DFT results

compound & space group & system & experiment & method & result \\
\hline
TaVN$_{2}$ & Amm2, no. 38 & (001) in-plane biaxial strain of -0.8% & - & r²SCAN & lattice parameter a 2.841 Å; unit-cell edge length b 5.488 Å; c-axis lattice parameter 9.920 Å; mass density 11.16 g/cm3; ⟨d$_{NN}$⟩ 2.106 Å; distance from nitrogen to the closest atom in its first coordination shell 2.091 Å \\
ordered In$_{0.75}$Ga$_{0.25}$Se$_{0.5}$S$_{0.5}$ & R3m, no. 160 & (0001) in-plane biaxial strain of +0.8% & - & r2SCAN+D3(BJ) & lattice parameter a 3.900 Å; c-axis lattice parameter 48.96 Å; mass density 4.915 g/cm3; ⟨d$_{NN}$⟩ 2.548 Å; distance from gallium to the closest atom in its first coordination shell 2.435 Å; d$_{max}$ from Ga to its first coordination shell 2.622 Å \\
WMoS2Te2 & P3m1 & - & - & PBE+D3(BJ) & lattice parameter a 3.312 Å; c-axis lattice parameter 25.82 Å; mass density 8.111 g/cm3; ⟨d$_{NN}$⟩ 2.543 Å; distance from sulfur to the closest atom in its first coordination shell 2.419 Å; d$_{max}$ from S to its first coordination shell 2.440 Å \\
paraelectric lithium metaniobate & - & - & a = 5.138, c = 13.499 Å (diffraction); LiNbO3 (R3c): density 4.7 g/cm³ (single crystal, Li-deficient) & PBEsol & lattice parameter a 5.177 Å; c-axis lattice parameter 13.64 Å; mass density 4.654 g/cm3; ⟨d$_{NN}$⟩ 1.966 Å \\
ordered W$_{0.5}$Mo$_{0.5}$Se$_{1.5}$Te$_{0.5}$ & P3m1, no. 156 & - & - & r2SCAN+D3(BJ) & lattice parameter a 3.357 Å; c-axis lattice parameter 26.64 Å; mass density 8.233 g/cm3; ⟨d$_{NN}$⟩ 2.564 Å; distance from molybdenum to the closest atom in its first coordination shell 2.529 Å; d$_{max}$ from Mo to its first coordination shell 2.698 Å \\
Zn4WO7 & F-43m & -1% biaxial strain in the (111) plane & - & LDA & lattice parameter a 8.376 Å; mass density 6.302 g/cm3; ⟨d$_{NN}$⟩ 1.887 Å; distance from oxygen to the closest atom in its first coordination shell 1.856 Å; d$_{max}$ from O to its first coordination shell 1.918 Å; lattice strain Δd/d$_{0}$ of the (111) planes 1.076 % \\
sulvanite-type Cu3TaSe4 & P-43m & +2.4% uniaxial strain along [111] & unstrained Cu3TaSe4 (P-43m): a = 5.664 Å (powder) & r²SCAN & lattice parameter a 5.689 Å; mass density 6.203 g/cm3; ⟨d$_{NN}$⟩ 2.443 Å; distance from selenium to the closest atom in its first coordination shell 2.442 Å; d$_{max}$ from Se to its first coordination shell 2.471 Å; ⟨ε$_{⊥}$⟩ -0.614 % \\
zinc blende cadmium monosulfide & - & (111) in-plane biaxial strain of -3% & unstrained CdS (cubic, F-43m): density 4.82 g/cm³; unstrained CdS (β (cubic), F-43m): a = 5.818 Å & PBE & lattice parameter a 5.869 Å; mass density 4.756 g/cm3; ⟨d$_{NN}$⟩ 2.540 Å; distance from sulfur to the closest atom in its first coordination shell 2.540 Å; d$_{max}$ from S to its first coordination shell 2.551 Å; lattice strain Δd/d$_{0}$ of the (111) planes 2.535 % \\
YAgOS & P3m1 & - & - & PBEsol & lattice parameter a 4.714 Å; c-axis lattice parameter 4.532 Å; mass density 4.662 g/cm3; ⟨d$_{NN}$⟩ 2.206 Å \\
Zn$_{2}$HfSnO$_{6}$ & R3, no. 146 & (0001) in-plane biaxial strain of -1% & - & PBEsol & lattice parameter a 5.225 Å; c-axis lattice parameter 14.34 Å; mass density 7.698 g/cm3; ⟨d$_{NN}$⟩ 1.991 Å; distance from tin to the closest atom in its first coordination shell 2.043 Å; d$_{max}$ from Sn to its first coordination shell 2.089 Å \\
Rb3Mn2FeF9 & P63/mmc & - & - & PBE+U & lattice parameter a 6.164 Å; c-axis lattice parameter 14.96 Å \\
BaZrGe$_{2}$Si$_{2}$ & Imm2, no. 44 & - & - & PBE & lattice parameter a 3.882 Å; unit-cell edge length b 3.990 Å; c-axis lattice parameter 17.58 Å; mass density 5.245 g/cm3; ⟨d$_{NN}$⟩ 2.626 Å \\
W2CoB2 & Immm & at 4 GPa & W2CoB2 (Immm): a = 3.177, b = 4.564, c = 7.075 Å (diffraction, on the paper's own axes) & PBEsol & lattice parameter a 3.153 Å; unit-cell edge length b 4.512 Å; c-axis lattice parameter 7.023 Å; mass density 14.90 g/cm3; ⟨d$_{NN}$⟩ 2.086 Å; distance from tungsten to the closest atom in its first coordination shell 2.316 Å \\
Ni$_{7}$Si$_{4}$ & P-6m2, no. 187 & - & - & PBEsol & lattice parameter a 3.822 Å; c-axis lattice parameter 9.697 Å; mass density 7.084 g/cm3; ⟨d$_{NN}$⟩ 2.289 Å; distance from silicon to the closest atom in its first coordination shell 2.206 Å; d$_{max}$ from Si to its first coordination shell 2.527 Å \\
CsGeI$_{2}$Br & Pmmm, no. 47 & external pressure of 0.5 GPa & - & PBE & lattice parameter a 4.423 Å; unit-cell edge length b 5.495 Å; c-axis lattice parameter 8.123 Å; mass density 4.536 g/cm3; ⟨d$_{NN}$⟩ 3.126 Å; distance from iodine to the closest atom in its first coordination shell 3.050 Å \\
HfZrO4 & P-4m2 & - & - & PBE & lattice parameter a 3.605 Å; c-axis lattice parameter 5.255 Å; mass density 8.113 g/cm3; ⟨d$_{NN}$⟩ 2.072 Å; distance from hafnium to the closest atom in its first coordination shell 2.067 Å; d$_{max}$ from Hf to its first coordination shell 2.067 Å \\